Computed values

PdSe2 in Pnnm by DFT-HSE06 => calculated band-gap energy 0.00 eV; vs expt.: PdSe2 (orthorhombic, Pbca): band gap = 0.4 eV (polycrystal, thermal gap, p-type)
hexagonal intermetallic SrCu2Al3 in No. 191 by PET-OMAD-S (machine-learned potential) (remark: without LO-TO splitting) => highest Γ-point phonon frequency 369 cm⁻¹
tetragonal magnesium sulphate in No. 82 by SevenNet-0 (machine-learned potential) => cell volume per atom 17.8 Å³ per atom; vs expt.: MgSO4 (Pnma): volume = 11.35 Å³/atom (293 K, diffraction)
AlGa3SnSb2Te in Cm by LMBJ (remark: doubtful) => electron band mass 0.15 m_e
triclinic CsRb3As4H4 in No. 1 by DFT-PBEsol (remark: doubtful: it relaxed to a cell whose proportions differ from the given one's by over 8%) => bulk elastic modulus 13 GPa
Rb2YScSe4 in P2/m, -1.2% uniaxial strain along [001] by MS2 => calculated band-gap energy 2.02 eV
Sc6CuP2 in P-62m by DFT (LDA) => calculated band-gap energy 0.00 eV
tetragonal ZrTiTa2Si2 (zirconium titanium tantalum silicide) in No. 99 by revTPSS => cell volume per atom 17.1 Å³ per atom
rhombohedral Gd3GaO6 (gadolinium gallium oxide) in No. 146 by AM05+U+SOC => electron band mass 0.42 m_e
monoclinic SiGeO4 in No. 15 by DFT-HSE06 => calculated band-gap energy 6.25 eV
tetragonal intermetallic MgAgSn2 in No. 123 by PET-OMAD-S (machine-learned potential) => Hill shear modulus 8.04 GPa, VRH-averaged elastic modulus E 23.02 GPa, C11 63.73 GPa, C12 60.26 GPa, C13 44.86 GPa, C33 76.97 GPa
Cu2Ag3 in C2/m by DFT-r2SCAN => D(E) averaged from about 0.2 eV below to about 0.2 eV above EF 0.265 states/eV per atom
tetragonal intermetallic ScZrRuAu in No. 99 by DFT-HSE06 => D(E) averaged from about 0.2 eV below to about 0.2 eV above EF 0.489 states/eV per atom
tetragonal intermetallic Zr6Ti4MgAg in No. 139 by DFT-PBEsol => bulk elastic modulus 94 GPa
tetragonal HfW2VC4 (hafnium tungsten vanadium carbide) in No. 123 by HISS => calculated band-gap energy 0.00 eV
NaLiSe2 in P-6m2 by RPA@r2SCAN => formation enthalpy -1.01 eV per atom
tetragonal K2PCl5 in No. 107 by r2SCAN+D3(BJ) (remark: without LO-TO splitting) => highest Γ-point phonon frequency 494 cm⁻¹
triclinic AgZnVS3O in No. 1 by DFT-r2SCAN (remark: doubtful: this method may have relaxed the cell to another structure than the given one) => cell volume per atom 21.0 Å³ per atom
MoWSe6 in P4/n by MS0 => cell volume per atom 30.6 Å³ per atom
tetragonal MgGa2SnN4 (magnesium gallium tin nitride) in No. 121 by DFT (LDA) => cell volume per atom 12.2 Å³ per atom
monoclinic copper germanium sulfide, +0.75% isotropic strain within the (001) plane by HISS => calculated band-gap energy 2.01 eV; vs expt.: unstrained Cu2GeS3 (Cc): band gap = 1.65 eV (powder, 295 K, quantum-efficiency edge)
cubic SrInF6 (strontium indium fluoride) in No. 225 by DFT-PBEsol => D(E) averaged from about 0.2 eV below to about 0.2 eV above EF 2.143 states/eV per atom, Hill shear modulus 11.43 GPa, VRH-averaged elastic modulus E 31.39 GPa, C11 100.9 GPa, C12 11.46 GPa, C44 2.24 GPa
MnRuNiGa in I-4m2 by SCAN+rVV10 => D(E) averaged from about 0.4 eV below to about 0.4 eV above EF 0.486 states/eV per atom, electron spin polarization in an energy window around EF 70.45 %, largest local spin magnetic moment μ_spin 3.492 Bohr magnetons
orthorhombic intermetallic Ti2CuAl3 in No. 65, with the lattice vectors of Ti2PtAl3 by DFT-r2SCAN => calculated band-gap energy 0.00 eV